| formula | symmetry | case | theory | remark | result | experiment |
|---|---|---|---|---|---|---|
| orthorhombic W3Mo2 | Fmmm | (010) surface, 6.7 Å film | DFT (r2SCAN) | - | γ_surf 3.40 J m⁻² | - |
| CsCl-type nickel monoaluminide | - | - | PET-OMat-S (machine-learned potential) | - | VRH shear modulus G 73.48 GPa; Young's modulus (Voigt–Reuss–Hill average) 190.8 GPa; elastic constant C11 204.5 GPa; elastic constant C12 134.2 GPa; elastic constant C44 119.8 GPa; Poisson's ratio (Voigt–Reuss–Hill average) 0.298 | shear modulus = 71.5 GPa (B2, 298 K), Young's modulus = 206 GPa (B2), C11 = 211.5 GPa (single crystal), C12 = 143 GPa (B2, single crystal, 298 K), C44 = 113 GPa (β2 (CsCl type), single crystal, 298 K), Poisson's ratio = 0.318 (ultrasonic pulse-echo) |
| InGaAl2O6 | Cm | Pb substituting for In, 1 in 4 | r2SCAN+rVV10 | - | calculated width of the largest electronic gap close to EF 1.650 eV; calculated E_LUMO − E_HOMO 0.109 eV | - |
| rhombohedral strontium titanium oxide | R3m | - | hybrid DFT (HSE06) | - | calculated bandgap energy 3.36 eV | SrTiO3 (cubic perovskite, Pm-3m): band gap = 3.25 eV |
| ZrSeTe | P3m1 | sheet, 1 layer | rev-vdW-DF2 | - | density of states N(E) averaged over approximately EF ± 0.2 eV 0.267 states/eV per atom | - |
| CuCrS2 | R3m | neutral S-on-Cu antisite, 28-atom cell | DFT (r2SCAN) | - | total magnetic moment per cell 20 μ_B; largest on-site spin moment 3.000 μ_B | - |
| orthorhombic Cs6Cl5Br | Cmmm | Se substitutional on Cl (site 2 of 3), 10% Se | DFT-PBEsol | - | total magnetic moment per cell 1 μ_B; largest on-site spin moment 0.343 μ_B | - |
| orthorhombic KNaTaNbO6 | Pmmm | - | GW (G0W0 from PBE) | - | calculated bandgap energy 2.94 eV | - |
| monoclinic RuNiSi2 | P2_1 | (001) surface, 13.7 Å film | PW91 | - | workfunction 4.46 eV | - |
| trigonal CdZnO2 | P3m1 | (11-20) surface, 6.9 Å film | HSE06@PBE | - | calculated bandgap energy 2.22 eV | - |
| tetragonal Cd2ZnS2Se | I-4m2 | (100) surface, 8.1 Å film | DFT (r2SCAN) | - | valence band maximum below the vacuum level 5.97 eV | - |
| rhombohedral GeBiSbSe4 | R3m | two-dimensional crystal, 1 layer | hybrid DFT (HSE06) | doubtful | CBM depth below vacuum 4.81 eV | - |
| SnSiO4 | P-421m | (100) surface, 6.8 Å film | SevenNet-0 (machine-learned potential) | - | γ_surf 0.75 J m⁻² | - |
| hexagonal diamond Si | P63/mmc | - | DFT-PBEsol | - | elastic constant C44 47.35 GPa; Poisson's ratio (Voigt–Reuss–Hill average) 0.234; longitudinal wave velocity of the polycrystalline aggregate 8.664 km/s; transverse acoustic velocity vT in polycrystalline form 5.105 km/s; Debye characteristic temperature from elastic data 619.9 K | Si (Fd-3m): transverse speed of sound = 5.34 km/s, Debye temperature = 636 K (calorimetric, near 0 K, from T^3 law); Si (cubic, Fd-3m): longitudinal speed of sound = 9 km/s; Si (diamond, Fd-3m): Poisson's ratio = 0.22 (single crystal) |
| triclinic Sb4SeTe5 | P-1 | neutral Te-site vacancy (site 2 of 3), 30-atom cell, from the pure elements | PBE+D3(BJ) | - | E_f 1.46 eV | - |
| hexagonal hafnium mononitride | P6_3/mmc | (10-10) surface, 13.6 Å film | rVV10 | doubtful: it includes the strain energy of another functional's geometry | γ_surf 2.29 J m⁻² | - |
| α-quartz germanium oxide | P3_121 | neutral Ge-site vacancy, 27-atom cell | PBEsol+D3 | - | total magnetic moment per cell 4 μ_B; largest on-site spin moment 0.994 μ_B | - |
| monoclinic Sc4AlN5 | C2/m | (100) surface, 9.0 Å film | optB86b-vdW | - | workfunction 3.62 eV | - |
| Al5P2As3 | I-4m2 | (100) surface, 4.0 Å film | DFT (r2SCAN) | - | valence band maximum below the vacuum level 5.91 eV | - |
| orthorhombic Pb2SnSeTe2 | Imm2 | - | revTPSS | - | calculated bandgap energy 0.24 eV | - |
| wurtzite H4NF | - | - | DFT (LDA) | - | cell volume per atom 9.4 A^3/atom | volume = 10.17 Å³/atom (diffraction) |
| orthorhombic platinum monosilicide | - | neutral interstitial B atom, 32-atom cell, Si-rich | DFT-PBEsol | - | E_f 4.01 eV | - |
| trigonal Hg2SSe | P3m1 | - | Stillinger-Weber (force field) | - | cell volume per atom 26.6 A^3/atom | - |
| rhombohedral GeBi2Se2Te2 | R3m | two-dimensional crystal, 1 layer | rev-vdW-DF2 | - | mean distance to the closest neighbouring atom 2.939 Å; height difference Δz between the highest and lowest atoms 10.95 Å; unit-cell parameter a 4.194 Å | - |
| monoclinic VTaTe4 | P2/m | two-dimensional crystal, 2 layers | PBE+D3(BJ) | - | magnetic moment 0.24 μB/atom | - |
| triclinic Ga6P3Sb2As | P1 | neutral antisite As on the Sb sublattice, 48-atom cell, from the pure elements | MACE-MPA-0 (machine-learned potential) | - | E_f -0.52 eV | - |
| rhombohedral InGaSbP | R3m | - | PBE+D3 | - | cell volume per atom 27.5 A^3/atom | - |
| RuIr2NiAl4 | R-3m | - | SevenNet-0 (machine-learned potential) | - | cell volume per atom 13.5 A^3/atom | - |
| orthorhombic Li2CuS2 | Pmm2 | - | PW91 | - | density of states N(E) averaged over approximately EF ± 0.4 eV 0.530 states/eV per atom | - |
| monoclinic nickel thiogallate | C2/m | neutral S-site vacancy (4-fold site), 28-atom cell, from the pure elements | rev-vdW-DF2 | - | E_f 1.59 eV | - |
| B2 CoFe | Pm-3m | (110) surface, 10.0 Å film | DFT-PBE | - | workfunction 4.85 eV | - |
| aluminium nitride | - | neutral N-site vacancy, 36-atom cell, N-rich | DFT (LDA) | doubtful: it includes the strain energy of another functional's geometry | E_f 6.81 eV | - |